DFT results

1. K2NiF4-type C2S: M06-SX theoretical minimum direct energy gap 7.323 eV
2. 2H-CuYO$_2$, (10$\bar{1}$0) plane strained biaxially by +1.6%, remaining dimensions unchanged: r2SCAN energy relative to the unstrained structure 7.363 meV atom⁻¹, average in-plane stress (σ$_{xx}$ + σ$_{yy}$)/2 (tensile > 0) 4.947 GPa
3. Be2Si2N3Sb (C2): r2SCAN formation energy from the elements -0.66 eV/atom
4. Ir$_3$Co$_2$Ti$_3$ (P$\bar{6}$2m), uniaxial [0001] strain of -2.4%: PBEsol theoretical E$_g$ 0.00 eV
5. Au$_3$Pt$_2$ (R$\bar{3}$m), under biaxial strain of +2% in the (0001) plane: HSEsol volume 16.3 Å³ per atom
6. orthorhombic BaSi2 (Pnma), -0.8% biaxial strain in the (010) plane: r2SCAN (remark: doubtful) static k value 17.3
7. Sn$_2$ZrS$_4$Se$_2$ (P3m1), uniaxial [11$\bar{2}$0] strain of +3%: r²SCAN+D3(BJ) theoretical minimum direct energy gap 1.406 eV
8. 1T-hafnium disulphide: HSE06+D3(BJ) theoretical E$_g$ 1.86 eV; vs expt.: band gap 1.96 eV (n-type)
9. HfS (I41md): CHGNet 0.3.0 (machine-learned potential) lowest optical-branch frequency at the BZ center (negative for an imaginary mode) 72.63 cm⁻¹
10. CdO (P63/m): PBEsol volume 19.4 Å³ per atom; vs expt.: CdO (Fm-3m): volume 12.95 Å³/atom (diffraction)
11. Al$_4$Pt$_3$Co (R3): PET-OMat-S (machine-learned potential) incompressibility 175 GPa
12. MgCsRbCl$_4$ (I4mm): r²SCAN+D3(BJ) (remark: doubtful: it includes the strain energy of another functional's geometry) formation energy from the elements -2.32 eV/atom
13. Pd$_3$Ca$_2$As (R$\bar{3}$m): r²SCAN+rVV10 electronic density of states near the Fermi level (within about 0.2 eV) 0.423 states/eV per atom
14. zirconium monogermanide (Cmcm): r2SCAN volume 18.8 Å³ per atom
15. InBaBO$_3$F$_2$ (P6$_3$/m): r2SCAN ρ 5.437 g/cm^3, mean nearest-neighbour distance 1.839 angstrom, lattice constant a 5.021 angstrom, cell parameter along the c axis 9.762 angstrom, average distance from the In site to its 5 nearest neighbors 2.091 angstrom
16. GaZr$_2$O (Cm): LDA electronic density of states near the Fermi level (within about 0.4 eV) 0.664 states/eV per atom